Sr2TiZrO6 (I4/m); GGA-PBEsol; calculated bandgap energy: 2.67 eV
LaScGe (I4/mmm); r²SCAN; density of states N(E) averaged over approximately EF ± 0.2 eV: 1.185 states/eV per atom
Cs2Pb2Cl3I3 (P-4m2), at 3 GPa; HSE; calculated bandgap energy: 2.33 eV
Co2PF (R-3m); GGA-PBEsol; E_form: -0.61 eV per atom
marcasite-type RuP2 (Pnnm); mBJ; calculated bandgap energy: 0.66 eV [measured: optical gap 0.8 eV (298 K)]
rock-salt rubidium bromide, (001)-plane biaxial strain: +2%; PBE+D3(BJ); atomic volume: 42.6 Å3/atom [measured: unstrained RbBr (Fm-3m): volume 40.65 Å³/atom (diffraction)]
Al2PAs (P3m1), +2% biaxial strain in the (0001) plane; GFN1-xTB (tight binding); strain-induced change in total energy: 7.175 meV per atom; direction-averaged in-plane stress σip (positive for tension): 2.575 GPa
Zr3TaC4 (Pm-3m); r²SCAN; K0: 257 GPa
ordered Ta0.75Nb0.25Co2 (R3m), FM; r²SCAN; density of states N(E) averaged over approximately EF ± 0.4 eV: 0.994 states/eV per atom; spin polarization near EF: 1.21 %; highest spin moment of any atom: 1.474 μB
MnFeCo2Ni4 (C2/m), -3.6% axial strain in the [001] direction; PET-OMat-S (machine-learned potential); atomic volume: 10.9 Å3/atom
ordered SnS0.8Se0.2 (Immm), +2% biaxial strain in (001), no Poisson relaxation; LDA; strain-induced change in total energy: 8.377 meV per atom; direction-averaged in-plane stress σip (positive for tension): 2.714 GPa
ditantalum pentoxide (Cmmm), +1.6% axial strain along [100] at fixed cross-section; GGA-PBEsol (remark: doubtful); average electron effective mass: 0.39 m_e
Ga3InN4 (P-43m); GFN1-xTB (tight binding); atomic volume: 13.8 Å3/atom
Sc2Ir5CoB2 (P4/mbm); GGA-PBE; E_form: -0.66 eV per atom
WMo3 (R-3m), -2.4% uniaxial strain along [1-100]; PET-MAD-S 1.6 (machine-learned potential); strain-induced change in total energy: 7.927 meV per atom; tension-positive uniaxial stress: -6.676 GPa
In2AlAs3 (Pm); WC (remark: doubtful: it includes the strain energy of another functional's geometry); E_form: -0.27 eV per atom
WSSe (P-3m1); optB88-vdW; E_form: -0.74 eV per atom
rutile chromium(IV) oxide (P4_2/mnm), +1.5% axial strain in the [001] direction; GGA-PBEsol; length of lattice vector a: 4.375 Å; cell length c: 2.933 Å; ρ_calc: 4.969 g/cc; average nearest-neighbor distance: 1.880 Å; shortest O nearest-neighbour distance: 1.880 Å; longest O bond length in the first coordination shell: 1.904 Å [measured: unstrained CrO2 (P42/mnm): density 4.9 g/cm³; unstrained CrO2 (rutile, P42/mnm): a = 4.423, c = 2.917 Å (diffraction)]
GaBNP (P-6m2), (0001)-plane biaxial strain: -1%; PBE+D3(BJ); average electron effective mass: 0.21 m_e
Pt3Se4S2 (R3), (0001)-plane biaxial strain: -2%; PBE+D3(BJ); εzz (z normal to the (0001) plane): 3.415 %
Ge2Cr2O5 (P-3m1); MS2; net magnetic moment μ: 0.53 μ_B/atom
ZrSn3Te8 (R-3m); GGA-PBE; density of states N(E) averaged over approximately EF ± 0.4 eV: 0.604 states/eV per atom
BC2N (P222_1), (010)-plane biaxial strain: -2.4%; GGA-PBE; strain-induced change in total energy: 21.31 meV per atom; direction-averaged in-plane stress σip (positive for tension): -25.05 GPa
gallium mononitride; PET-OMAD-S (machine-learned potential) (remark: without LO-TO splitting); highest phonon wavenumber at q = 0 (without LO–TO splitting): 675 1/cm [measured: highest zone-centre phonon 692 cm⁻¹ (300 K, inelastic x-ray scattering)]
ordered GaAs0.5Sb0.5 (Pmm2), (001)-plane biaxial strain: -2%; GGA-PBE; strain-induced change in total energy: 6.371 meV per atom; direction-averaged in-plane stress σip (positive for tension): -1.905 GPa
B3PAs2 (Imm2), (100)-plane biaxial strain: +0.8%; GFN1-xTB (tight binding) (remark: without LO-TO splitting); highest phonon wavenumber at q = 0 (without LO–TO splitting): 724 1/cm
Zr3Si3N8 (Pm); GGA-PBE; atomic volume: 13.6 Å3/atom
cubic SrTiO3 (Pm-3m), -4.5% biaxial strain in the (111) plane; AM05; average electron effective mass: 0.48 m_e [measured: SrTiO3 (Pm-3m): electron mass 1.5 mₑ (a cyclotron mass, at a low temperature, by quantum oscillations, on electron-doped single crystals)]
In3P2As (P6_3mc); GFN1-xTB (tight binding); atomic volume: 27.1 Å3/atom
Sn2GeTe3 (P-3m1), -1% biaxial strain in the (11-20) plane; GGA-PBEsol; direction-averaged in-plane stress σip (positive for tension): -0.969 GPa
Hf2CoNi3Si4 (C222); WC; density of states N(E) averaged over approximately EF ± 0.2 eV: 0.559 states/eV per atom; spin polarization near EF: 1.71 %; highest spin moment of any atom: 0.469 μB
SrAl2Si2 (P-3m1); GGA-PBE; atomic volume: 22.8 Å3/atom